Calculated properties

At the r2SCAN meta-GGA level, monoclinic ordered Cd0.5Zn0.375Hg0.125Se (space group Cm) (remark: doubtful: it includes the strain energy of another functional's geometry) shows an energy relative to the composition-weighted average of CdHgSe2 and CdZnSe2 in their Pmn21 forms of 3.712 meV per atom.

According to r2SCAN meta-GGA, the neutral point defect V_C in rhombohedral HfNbCN (space group R3m) (supercell size: 28 atoms, reference: pure elements) has a ΔE_f of 1.98 eV.

At the GGA-PBE level, hexagonal zirconium ruthenium vanadium silicide Zr3Ru3V2Si (space group P-6) shows a volume of 16.6 A^3/atom.

According to PBE+SOC, a thin film exposing the (100) face of MgSn intermetallic (film thickness ~11 Å, plane indexed on the ordered lattice, Ag replacing the outermost Mg atoms) (remark: doubtful) has an electronic DOS in a window of about ±0.2 eV centered on the Fermi energy of 0.365 states/eV per atom.

At the GGA-PBE level, a 2D form of ordered Al0.375Ga0.625Te0.25Se0.25S0.5 (remark: doubtful) shows an EA of 3.84 eV.

According to LDA (VWN), the point defect N_S (site 3 of 3) in trigonal TaWS3Te (space group P3m1) (16.7% N-doped) has an electronic DOS in a window of about ±0.4 eV centered on the Fermi energy of 0.324 states/eV per atom.

According to HSE06 hybrid DFT, a 2D form of tantalum platinum sulfide TaPtS4 (remark: doubtful: this k-mesh is coarse for a metal) has an electron work function of 5.31 eV.

According to GGA-PBEsol, the (10-10) surface plane of trigonal scandium indium nitride Sc2InN3 (space group P-3m1) (thickness t = 5.6 Å) has an average distance from each atom to its closest neighbor of 2.029 angstrom, a film thickness measured between the outermost atomic centers of 4.477 angstrom and a minimum interatomic distance of 2.006 angstrom.

At the GGA-PBE level, the (11-20) surface plane of trigonal Cd2PCl (space group P3m1) (thickness t = 6.4 Å) shows a computed bandgap of 1.30 eV.

According to GGA-PBEsol, In3GaPSb3 (space group Cm) has a volume of 30.6 A^3/atom.

According to HSE06 hybrid DFT, the (10-10) surface plane of wurtzite indium(III) nitride (space group P63mc) (thickness t = 12.4 Å) has a VBM depth below vacuum of 5.72 eV.

According to DFT-LDA, monoclinic PtNiGeSi (space group P21/m) has an electronic DOS in a window of about ±0.2 eV centered on the Fermi energy of 0.372 states/eV per atom.

According to GGA-PBE, Pb3Zr2TiO9 (space group P3m1) has a volume of 14.3 A^3/atom.

According to PBE+D3(BJ), the (11-20) surface plane of hexagonal LaH2F (space group P6/mmm) (thickness t = 4.1 Å) has an EA of 1.65 eV.

According to GGA-PBEsol, tetragonal H4Pb2CuO4Br2 (space group P4mm) has a density of 5.877 g/cm³, an average distance from each atom to its closest neighbor of 1.529 angstrom, a cell parameter a of 5.891 angstrom, a lattice parameter c of 5.746 angstrom and an average distance from Br to the nearest atom of 2.542 angstrom.

According to MACE-MPA-0 (machine-learned potential), tetragonal Hf3C2N (space group I4/mmm) has a compression modulus of 296 GPa.

According to EAM (force field), the (100) surface plane of tetragonal TaWMo intermetallic (space group I4mm) (thickness t = 9.5 Å) has a surface energy per unit area of 2.64 J m⁻².

At the r2SCAN meta-GGA level, the (101) surface of PdPb2 (space group I4/mcm) (4.4 Å film) shows an electron work function of 4.12 eV.

At the PBE0@PBE level, a 2D form of monoclinic MoSTe (space group Cm) (1 ML) shows a computed minimum direct energy gap of 2.412 eV.

At the GGA-PBEsol level, a (110) film of NiFe (about 10 Å thick, with Ru for the outermost Fe) shows an electronic DOS in a window of about ±0.2 eV centered on the Fermi energy of 1.190 states/eV per atom, a spin polarisation in the vicinity of the Fermi level of 5.75 % and a maximum spin magnetic moment on a single atom of 2.532 μ_B.

In the lab, bulk Ag2O (Pn-3m) shows a band gap of 1.2 eV. According to WC, the (111) surface plane of cubic silver(I) oxide (space group Pn-3m) (thickness t = 5.4 Å) has a computed minimum direct energy gap of 0.765 eV.

At the GGA-PBEsol level, Al4HfZrC5 (space group R3m) shows an electronic DOS in a window of about ±0.4 eV centered on the Fermi energy of 0.159 states/eV per atom.

According to GGA-PBEsol, trigonal cadmium mercury sulfide Cd2HgS3 (space group P3m1) has a cell parameter a of 4.143 angstrom and a lattice parameter c of 20.23 angstrom.

In the lab, MoS2 (P63/mmc) shows an electron affinity of 4 eV. According to GGA-PBE, a 2D form of 3R-molybdenum disulphide (space group R3m) (4L) (remark: doubtful) has an EA of 4.22 eV.

According to GGA-PBEsol, the (010) surface plane of orthorhombic ordered In0.5Al0.5N (space group Pna21) (thickness t = 16.6 Å) has an average distance from each atom to its closest neighbor of 1.933 angstrom, a film thickness measured between the outermost atomic centers of 15.23 angstrom and a minimum interatomic distance of 1.790 angstrom.

At the PET-MAD-S 1.6 (machine-learned potential) level, the (010) surface plane of monoclinic ordered Ga0.4Al0.6P0.8As0.2 (space group Cm) (thickness t = 7.8 Å) shows a surface energy per unit area of 0.92 J m⁻².

According to GGA-PBE, V substituting for Zr in HfZrTiN3 (space group P3m1) (1 in 4) has an electronic DOS in a window of about ±0.4 eV centered on the Fermi energy of 0.358 states/eV per atom, a spin polarisation in the vicinity of the Fermi level of 4.33 %, a cell spin magnetic moment of 1.201 μ_B and a maximum spin magnetic moment on a single atom of 1.409 μ_B.

In experiments on ZnS (phase not stated), the ionisation energy is 7.6 eV. At the optB86b-vdW level, the (10-10) surface plane of 2H-zinc sulphide (thickness t = 13.1 Å) shows a VBM depth below vacuum of 6.09 eV.

Measurements on SrCd2P2 (P-3m1) find a band gap of 1.29 eV (a direct gap, at 298 K, by photoluminescence, on a powder). At the HSE06@PBE level, the (0001) surface plane of trigonal strontium cadmium phosphide SrCd2P2 (space group P-3m1) (thickness t = 14.6 Å) shows a computed minimum direct energy gap of 1.382 eV.

At the HSE06@PBE level, the neutral point defect Hf_i in tetragonal ordered Hf0.75Zr0.25O2 (space group I-42m) (cell size N_atoms = 24) shows a computed largest energy gap near the Fermi level of 2.841 eV and a computed E_LUMO − E_HOMO of 0.921 eV.

According to GGA-PBEsol, rhombohedral bismuth ruthenium iron oxide Bi2RuFeO6 (space group R3) has a magnetic moment per atom of 0.39 μ_B/atom.

At the r2SCAN meta-GGA level, the point defect Al_Si in tetragonal yttrium ruthenium silicide YRu2Si2 (space group I4/mmm) (1-in-10 replacement) shows an electronic DOS in a window of about ±0.4 eV centered on the Fermi energy of 0.471 states/eV per atom.